Simulation summary

Na3HfF8 (space group Cmcm) (-1.5% isotropic strain within the (010) plane) was studied in DFT (PBE), where its lattice constant a equals 7.412 Å, its lattice constant b equals 14.49 Å, its lattice constant c equals 7.005 Å, its density equals 3.526 g/cm³, its mean distance to the nearest neighbour equals 2.079 Å and its shortest distance from Hf to its first shell of neighbours equals 1.990 Å.
Li2TaNbO6 (space group Amm2) (+1.5% isotropic strain within the (100) plane) was studied in DFT (PBEsol), where its volume equals 14.2 Å³/atom.
Sc2In2Al3N7 (space group R3m) (-2% isotropic strain within the (0001) plane) was studied in CHGNet 0.3.0 (machine-learned potential), where its volume equals 10.4 Å³/atom.
niobium phosphide (space group I4_1md) (+1.5% isotropic strain within the (110) plane) was studied in SevenNet-0 (machine-learned potential), where its volume equals 16.5 Å³/atom.
GeSn5 (space group P3m1) (-4.5% strain applied along the [0001] axis) was studied in LAK, where its density of states within about 0.2 eV of the Fermi level equals 0.067 states/eV per atom.
defect chalcopyrite HgAl2Se4 (pressurized to 2 GPa) was studied in PBE0, where its theoretical band gap equals 3.23 eV.
Within PET-OMAD-S (machine-learned potential), 2H-CuInO2 (space group P63/mmc) is found to have a volume of 13.7 Å³/atom. Experimentally, CuInO2 (R-3m) has a volume of 13.60 Å³/atom (diffraction).
Within DFT (PBEsol), InCu7O4 (space group P2/m) (remark: doubtful) is found to have a lattice constant c of 6.831 Å.
wurtzite GaN (space group P63mc) was studied in PBE+D3(BJ), where its mean electronic relative permittivity equals 5.813 and its long-wavelength refractive index (mean over directions) equals 2.411. In the lab, it shows an electronic permittivity of 5.47 and a refractive index of 2.35 (wurtzite, at 1000 nm).
ZrNb5N6 (space group R32) (pressurized to 1.5 GPa) was studied in DFT (PBEsol), where its density of states within about 0.4 eV of the Fermi level equals 0.280 states/eV per atom.
Within DFT (r2SCAN), FeIr3Sn4 (space group R3) (remark: not the ground state) is found to have a density of states at the Fermi level of 0.471 states/eV per atom, a spin polarisation near the Fermi level of -44.40 % and a largest spin moment on one atom of 2.199 μB.
In3P2Sb (space group P3m1) was studied in MACE-MPA-0 (machine-learned potential), where its volume equals 29.6 Å³/atom.